First-principles data

formula; space group; case; experiment; method; volume [Å³/atom]
Sn3GeC2; I-4m2; -; -; DFT-PBEsol; 19.6
Pt3Ir3GeSi2; P-62m; -; -; PET-OMAD-S (machine-learned potential); 14.3
Pt5Sn2; P4/mmm, #123; -; -; r2SCAN+SOC; 17.5
Y2LuFeO; P4/mmm, #123; at 15 GPa; -; r2SCAN+rVV10; 17.7
Ca2SnO4; Pbam, #55; -; volume = 13.02 Å³/atom (diffraction); PBEsol+D3(BJ); 12.6
Fe8Ga2AlZn; P-1, #2; -; -; MACE-MPA-0 (machine-learned potential); 12.5
SrCdAg5; I-4m2; -; -; r2SCAN+D3(BJ)-ATM; 20.5
Cd7Sn; Fm-3m, #225; -; -; HSE12; 23.0
Ag7Al; Fm-3m, #225; -; -; GFN1-xTB (tight binding); 18.5
NaHI2; I4/mcm, #140; -; -; SevenNet-0 (machine-learned potential); 31.2
In4Ni4BiSb3; P-43m, #215; -; -; r2SCAN-L; 20.8
TaAs; I4_1md, #109; -; -; hybrid DFT (HSE06); 17.2